Computed values

According to rev-vdW-DF2, VNbSe₅ (C2, No. 5) has a DOS near E_F (about ±0.4 eV) of 0.624 states/eV per atom.
At the GGA-PBEsol level, LaWN3 (P21/m) shows an arithmetic mean of the Voigt and Reuss shear moduli of 44.22 GPa, a Hill-averaged Young's modulus of 115.5 GPa, a ν_H of 0.307, a polycrystalline longitudinal elastic wave velocity v_l of 4.634 km/s and a transverse acoustic velocity v_T in polycrystalline form of 2.448 km/s.
According to GGA-PBEsol, Mg₂Li₂Sr₃P₄ (P3̄m1, No. 164) has a ΔH_f of -1.00 eV/atom.
At the r²SCAN level, Sn₂NiBaGe (I4mm, No. 107) shows a mass density of 7.085 g/cc, a nearest-neighbor distance averaged over all atoms of 2.679 Å, an a of 4.708 Å, a c-axis lattice parameter of 10.70 Å and an average Ba-site bond length (17 nearest neighbors) of 3.571 Å.
According to HSE06+D3(BJ), HgPbBr₂I₂ (C2/m, No. 12) has a ΔH_f of -0.87 eV/atom.
At the HSE level, AlBAs2 (P-4m2) (+1.5% biaxial strain in the (001) plane, other dimensions held) shows a nearest-neighbor distance averaged over all atoms of 2.264 Å, a shortest B–neighbor distance in the first coordination shell of 2.179 Å and a longest B bond length in the first coordination shell of 2.180 Å.
According to r2SCAN+D3(BJ), monoclinic SiAs (at p = 1.5 GPa) has an a of 15.61 Å, a b lattice parameter of 3.653 Å, a c-axis lattice parameter of 9.372 Å, a mass density of 3.971 g/cc, a nearest-neighbor distance averaged over all atoms of 2.342 Å and a shortest As–neighbor distance in the first coordination shell of 2.359 Å. In the lab, SiAs (C2/m) shows b = 3.668, c = 9.529 Å (X-ray diffraction, on the paper's own axes). In the lab, SiAs (C2/m) at ambient pressure shows a density of 3.76 g/cm³.
At the PET-MAD-S 1.6 (machine-learned potential) level, V₃Ti (Fm3̄m, No. 225) shows an arithmetic mean of the Voigt and Reuss shear moduli of 8.78 GPa, a Hill-averaged Young's modulus of 25.75 GPa, an elastic stiffness c11 of 145.5 GPa, an elastic stiffness c12 of 116.3 GPa, an elastic stiffness c44 of 6.17 GPa and a ν_H of 0.466.
At the r²SCAN level, Co₃V₂ (I4/mmm, No. 139) shows a ΔH_f of -0.03 eV/atom.
According to GGA-PBEsol, ZrSrF₆ (Fm3̄m, No. 225) has a bulk modulus K of 51 GPa.
According to rigid-ion Morse (force field), TiAl₂MgO₆ (R3̄, No. 148) has an arithmetic mean of the Voigt and Reuss shear moduli of 76.43 GPa, a Hill-averaged Young's modulus of 197.7 GPa, an elastic stiffness c11 of 365.6 GPa, an elastic stiffness c12 of 166.1 GPa, an elastic stiffness c13 of 81.85 GPa and an elastic stiffness c33 of 176.7 GPa.
According to GGA-PBEsol, Ta₂SrO₆ (P3̄1m, No. 162) has a lowest optical-branch frequency at the BZ center (negative for an imaginary mode) of 25.55 cm^-1, a directionally averaged lattice thermal conductivity κ_L at 300 K of 4.560 W/m-K, an in-plane (⊥ c) lattice thermal conductivity at 300 K of 5.435 W/m-K, a lattice contribution to the c-axis thermal conductivity at 300 K of 2.809 W/m-K and an average κ_L at 300 K (isotopically pure) of 4.563 W/m-K.